Calculated properties

According to BLYP, CsRbOsO4 [I-4] has a calculated smallest direct gap of 1.389 eV.

At the HSE12 level, Rb2PbSe2 [Ibam] (on the lattice of Rb2PbTe2) shows a calculated smallest direct gap of 2.315 eV.

According to hybrid DFT (HSE06), tetragonal CuInSiTe₄ [I4̄] has a calculated smallest direct gap of 1.965 eV, a shear modulus (Hill average) of 16.81 GPa, a Young's modulus (Hill average) of 41.96 GPa, an elastic constant C11 of 44.58 GPa, an elastic constant C12 of 13.37 GPa and an elastic constant C13 of 23.47 GPa.

At the hybrid DFT (HSE06) level, tetragonal BaSr₃Zr₄O₁₂ [P4̄2m] shows a calculated smallest direct gap of 5.173 eV.

According to HSE06+D3, C6H18BGaO [P21/c] (at 2 GPa) has a calculated smallest direct gap of 7.188 eV and a hole mass (harmonic mean over directions) of 3.422 m_e.

At the DFT (r2SCAN) level, orthorhombic LaInHgS₃ [Cmcm] (uniaxially strained by -0.5% along [100]) shows a calculated smallest direct gap of 1.245 eV.

According to hybrid DFT (HSE06), SnPtS4 [P-4m2] (+3% uniaxial strain along [001]) has a calculated smallest direct gap of 2.474 eV, an energy relative to the unstrained cell of 4.063 meV/atom and a uniaxial stress, positive in tension of 1.884 GPa.

At the hybrid DFT (HSE06) level, orthorhombic Rb₂Ag₂ZrSe₄ [C222] (external pressure of 1 GPa) shows a calculated smallest direct gap of 2.957 eV and a median energy of the optical transitions of 6.213 eV.

At the rev-vdW-DF2 level, monoclinic Sn₂H₂Cl₄ [P2₁/c] shows a calculated smallest direct gap of 3.204 eV.

According to optB88-vdW, monoclinic Rb₃NaAg₂Bi₂ [Pm] has a calculated smallest direct gap of 0.785 eV.

At the DFT-PBEsol level, monoclinic Bi₂YInO₆ [Pc] ((001) in-plane biaxial strain of +2.4%, no out-of-plane cell relaxation) shows a calculated smallest direct gap of 3.022 eV.

At the hybrid DFT (HSE06) level, KBaHgBi [F-43m] shows a calculated smallest direct gap of 1.309 eV and a hole mass (harmonic mean over directions) of 0.394 m_e.

In the lab, HgS (P3221) shows a band gap of 2.1 eV (red form). At the PBE0@PBE level, alpha-HgS shows a calculated smallest direct gap of 2.882 eV.

At the optPBE-vdW level, Ge3As2Sb [C2/m] (+3% biaxial strain in the (001) plane) (remark: doubtful: the gap is so narrow that the bands may be crossed or inverted) shows a calculated smallest direct gap of 0.135 eV.

According to rVV10, SiBi4Se7 [P-3m1] (-4.5% biaxial strain in the (0001) plane, other dimensions held) has a calculated smallest direct gap of 0.151 eV.

According to TASK, monoclinic Na₂CN₂ [C2/m] ((001) plane strained biaxially by +2%) has a calculated smallest direct gap of 5.946 eV.

At the hybrid DFT (HSE06) level, Sr3In2O5Te [P4/mmm] shows a calculated smallest direct gap of 1.139 eV, a shear modulus (Hill average) of 36.41 GPa, a Young's modulus (Hill average) of 95.61 GPa, an elastic constant C11 of 154.1 GPa, an elastic constant C12 of 109.9 GPa and an elastic constant C13 of 46.49 GPa.

According to DFT-PBEsol, rhombohedral Cs₃K₂AuSb₂ [R3̄m] has a calculated smallest direct gap of 1.409 eV.

According to DD-RSH-CAM, monoclinic CH₃F [P2₁/c] (external pressure of 4 GPa) (remark: doubtful: the cells may differ in a second way, such as a distortion that only some of them made, so their differences needn't come from the stated change) has a calculated smallest direct gap of 12.89 eV.

According to PBEsol+D3(BJ), tetragonal Cs₂SnCl₄I₂ [I4/mmm] has a calculated smallest direct gap of 0.963 eV.

At the hybrid DFT (HSE06) level, cubic La₃Cu₃Sb₄ [I4̄3d] shows a calculated smallest direct gap of 0.629 eV and a median energy of the optical transitions of 2.488 eV.

According to LMBJ, C14H12N2S4 [P-1] has a calculated smallest direct gap of 1.522 eV.

At the SOGGA11-X level, rhombohedral MgHg₆Te₇ [R3m] shows a calculated smallest direct gap of 1.485 eV.

According to DFT (r2SCAN), monoclinic MgZnPb₄Sn₂Se₄S₄ [Pm] has a calculated smallest direct gap of 1.014 eV.

At the hybrid DFT (HSE06) level, Ag5PO4Te [P4/nmm] shows a calculated smallest direct gap of 1.727 eV.

Experiment gives unstrained CuGaO2 (Pna21) a band gap of 1.47 eV (powder, diffuse reflectance absorption edge). According to DFT (r2SCAN), wurtzite-derived beta-CuGaO₂ (uniaxially strained by -1.6% along [001]) has a calculated smallest direct gap of 0.263 eV.

At the r²SCAN+D3(BJ) level, triclinic C₄H₅N₃O₅ [P1̄] ((001) plane strained biaxially by +1.5%) shows a calculated smallest direct gap of 2.890 eV.

At the hybrid DFT (HSE06) level, orthorhombic Cs₂Rh₂NiS₄ [Cmme] ((001) plane strained biaxially by -0.8%) shows a calculated smallest direct gap of 0.676 eV.

When unstrained CdO (Fm-3m) is measured, the smallest direct gap is 2.35 eV (295 K). According to hybrid DFT (HSE06), rock-salt CdO ((001) plane strained biaxially by -1%) (remark: doubtful) has a calculated smallest direct gap of 2.190 eV.

At the r²SCAN+D4 level, triclinic C₁₀H₂F₄O₂S [P1̄] (external pressure of 2 GPa) shows a calculated smallest direct gap of 3.413 eV.

In experiments on CaSnN2 (R-3m), the band gap is 2.3 eV (UV-vis diffuse reflectance). At the r²SCANh level, CaSnN2 [P4/nmm] shows a calculated smallest direct gap of 2.261 eV and a median energy of the optical transitions of 6.897 eV.

According to SCAN0, trigonal SrPbMgH₆ [P3m1] (sheared by +2.4% between the [0001] and [11̄00] axes) has a calculated smallest direct gap of 3.892 eV and a median energy of the optical transitions of 6.217 eV.